Calculated properties

Bi5V2O12 (C2) was studied in r2SCAN+U, where its largest sphere-integrated spin magnetic moment equals 0.78 μ_B.
Within r2SCAN, orthorhombic VCoAl (#63) is found to have a largest sphere-integrated spin magnetic moment of 0.62 μ_B.
orthorhombic HfMn4B2 (#65) was studied in r2SCAN, where its largest sphere-integrated spin magnetic moment equals 2.86 μ_B.
Within r2SCAN, rhombohedral Li2TiOsO6 (#146) is found to have a largest sphere-integrated spin magnetic moment of 0.75 μ_B.
Within r2SCAN, AgNiS2 (R-3m) is found to have a largest sphere-integrated spin magnetic moment of 0.78 μ_B.
orthorhombic Mg6NiFeO8 (#47) was studied in r2SCAN+U, where its largest sphere-integrated spin magnetic moment equals 3.40 μ_B.
Within r2SCAN, tetragonal CrPd5Se (#123) is found to have a largest sphere-integrated spin magnetic moment of 3.55 μ_B.
Within r2SCAN+U, monoclinic Ba3Fe2Ga2Al2O12 (#4) is found to have a largest sphere-integrated spin magnetic moment of 3.76 μ_B, a mean spin splitting ⟨ΔE_s⟩ of the filled bands (topmost 1 eV) of 0.012 eV, an avg. spin splitting (CBM to CBM + 1 eV) of 0.002 eV and a min E(other magnetic orders) − min E(altermagnetic orders) of 0.0 meV per magnetic atom.
tetragonal Fr2VCl5 (#123) was studied in r2SCAN+U+rVV10, where its largest sphere-integrated spin magnetic moment equals 1.76 μ_B.
Within r2SCAN, cubic Fe2AlGe (#225) is found to have a largest sphere-integrated spin magnetic moment of 1.16 μ_B.
monoclinic RuV2Te6 (#15) was studied in r2SCAN+rVV10, where its largest sphere-integrated spin magnetic moment equals 1.83 μ_B and its min E(other magnetic orders) − min E(altermagnetic orders) equals -84 meV per magnetic atom.
Within r2SCAN, orthorhombic K2SrOsO5 (#71) is found to have a largest sphere-integrated spin magnetic moment of 0.73 μ_B.
Within r2SCAN+U+rVV10, tetragonal K4W2OCl10 (#139) is found to have a largest sphere-integrated spin magnetic moment of 0.84 μ_B.
hexagonal Mo2Co3Rh3 (#187) was studied in r2SCAN, where its largest sphere-integrated spin magnetic moment equals 1.70 μ_B.
tetragonal Ti2CoIr2CuGa2 (#115) was studied in r2SCAN, where its largest sphere-integrated spin magnetic moment equals 1.57 μ_B.
monoclinic AgSiTeO6 (#15) was studied in r2SCAN, where its largest sphere-integrated spin magnetic moment equals 0.49 μ_B and its min E(other magnetic orders) − min E(altermagnetic orders) equals -6.4 meV per magnetic atom.
Cs3Ag2Cl2F5 (I4/mmm) was studied in r2SCAN, where its largest sphere-integrated spin magnetic moment equals 0.39 μ_B.
Within r2SCAN, Sc2MnFeGe2C (Cm) is found to have a largest sphere-integrated spin magnetic moment of 2.23 μ_B.
V4CrGa (C2/m) was studied in r2SCAN, where its largest sphere-integrated spin magnetic moment equals 1.97 μ_B.
Within r2SCAN, TaCoRuIr (Pmmm) is found to have a largest sphere-integrated spin magnetic moment of 1.34 μ_B.
ScMg4Ag (P4/mmm) was studied in r2SCAN, where its largest sphere-integrated spin magnetic moment equals 0.39 μ_B.
Within r2SCAN, RbCr3S5 (C2/m) is found to have a largest sphere-integrated spin magnetic moment of 2.77 μ_B.
Within r2SCAN, tetragonal CaNi2Ga2 (#139) is found to have a largest sphere-integrated spin magnetic moment of 0.22 μ_B.
Within r2SCAN, hexagonal Ti6AuBi2 (#189) is found to have a largest sphere-integrated spin magnetic moment of 0.56 μ_B.
Within r2SCAN, tetragonal U2Pd2Sn (#127) is found to have a largest sphere-integrated spin magnetic moment of 2.35 μ_B and a min E(other magnetic orders) − min E(altermagnetic orders) of -37 meV per magnetic atom. In the lab, U2Pd2Sn (P4/mbm) shows an ordered moment of 2 μB (for U, 10 K, neutron diffraction).
Within r2SCAN, SrFe2P2 (I4/mmm) is found to have a largest sphere-integrated spin magnetic moment of 2.43 μ_B.
orthorhombic Co4Ir3 (#71) was studied in r2SCAN, where its largest sphere-integrated spin magnetic moment equals 2.06 μ_B.
monoclinic CaMn2Bi2 (#11) was studied in r2SCAN, where its largest sphere-integrated spin magnetic moment equals 4.36 μ_B. In experiments on CaMn2Bi2 (trigonal CaAl2Si2-type, P-3m1), the ordered moment is 3.85 μB (for Mn, neutron diffraction).
orthorhombic V6MoCr (#65) was studied in r2SCAN, where its largest sphere-integrated spin magnetic moment equals 1.62 μ_B.
hexagonal Y4Fe4Co12B3C (#187) was studied in r2SCAN, where its largest sphere-integrated spin magnetic moment equals 2.96 μ_B, its mean spin splitting ⟨ΔE_s⟩ of the filled bands (topmost 1 eV) equals 0.005 eV, its avg. spin splitting (CBM to CBM + 1 eV) equals 0.004 eV, its maximal spin polarization P of the charge current equals 0.0 % and its min E(other magnetic orders) − min E(altermagnetic orders) equals 3.1 meV per magnetic atom.
Within r2SCAN+rVV10, tetragonal iron indium sulfide (#121) is found to have a largest sphere-integrated spin magnetic moment of 3.27 μ_B.
Within r2SCAN, trigonal InGeIrO6 (#163) is found to have a largest sphere-integrated spin magnetic moment of 0.76 μ_B.